According to hybrid DFT (HSE06), K3Ba6SbP2O3 [C2/m] has a computed direct gap E_g,dir of 1.130 eV and a direction-averaged hole mass m_h (harmonic mean) of 0.244 m0.
At the hybrid DFT (HSE06) level, orthorhombic ordered GeSe₀.₅Te₀.₅ [Pmn2₁] shows a computed direct gap E_g,dir of 1.046 eV.
At the hybrid DFT (HSE06) level, rhombohedral CaAl₂P₂ [R-3m] (on the lattice of CaAl2As2) shows a computed direct gap E_g,dir of 1.724 eV.
At the DFT (r2SCAN) level, stillwellite-type CaBPO₅ shows a computed direct gap E_g,dir of 6.228 eV.
At the DFT (PBEsol) level, monoclinic SrTa₂As₂O₁₁ [Cm] shows a computed direct gap E_g,dir of 3.086 eV.
At the hybrid DFT (HSE06) level, monoclinic Pb₃O₂Br₂ [C2/m] shows a computed direct gap E_g,dir of 2.262 eV.
At the vdW-DF2 level, monoclinic BaAgBiTe₃ [P2₁/m] shows a computed direct gap E_g,dir of 0.691 eV.
According to hybrid DFT (HSE06), rhombohedral SbRhF₆ [R-3] has a computed direct gap E_g,dir of 3.477 eV.
When AgGaO2 (Pna21) is measured, the band gap is 2.19 eV (powder). At the DFT (r2SCAN) level, α-AgGaO2 [R-3m] shows a computed direct gap E_g,dir of 2.318 eV.
At the DFT (r2SCAN) level, orthorhombic MgHgZnS₃ [Imm2] shows a computed direct gap E_g,dir of 1.659 eV.
At the PBE0 level, Cd2LuSbO6 [C2/m] shows a computed direct gap E_g,dir of 3.894 eV and a median of the energy distribution of optical transitions of 10.88 eV.
At the B3LYP level, Sr2OTe [P4/nmm] shows a computed direct gap E_g,dir of 3.343 eV and a median of the energy distribution of optical transitions of 7.035 eV.